Calculated properties

At the DFT-HSE06 level, Au2Ni4In2BC (I4/mmm) shows a DOS within ~0.2 eV of EF of 0.267 states/eV per atom. At the DFT-HSE06 level, Ta2RhAu3 (Pm) shows a mean atomic volume of 17 A^3/atom. At the DFT-PBEsol level, Ba2LuPO6 (Fm-3m) (-0.8% biaxial strain in the (001) plane) (remark: without LO-TO splitting) shows a highest Γ-point phonon frequency of 764 cm-1. At the HISS level, TaV2SiC4 (P3m1) (ε_biax = +2% in the (10-10) plane) shows a DOS within ~0.2 eV of EF of 0.382 states/eV per atom, a strain energy per atom of 12.05 meV per atom and a mean in-plane stress σ∥ (positive = tensile) of 8.167 GPa. At the DFT-r2SCAN level, CoNi2Pd (R-3m) shows a calculated E_gap of 0.0 eV. At the MACE-MPA-0+D3(BJ) (machine-learned potential) level, Rb2ZnSe2 (Ibam) shows a mean atomic volume of 31 A^3/atom. According to PET-OMat-S+D3(BJ) (machine-learned potential), ceria (CeO2) (Fm-3m) (ε_biax = -1% in the (001) plane) has a mean atomic volume of 13 A^3/atom. Measurements on unstrained CeO2 (Fm-3m) find a volume of 13.19 Å³/atom (295 K, diffraction). At the vdW-DF3-opt1 level, Y2ScGaN4 (Pmmm) (on the lattice of Y2ScInN4) shows a calculated E_gap of 0.3 eV.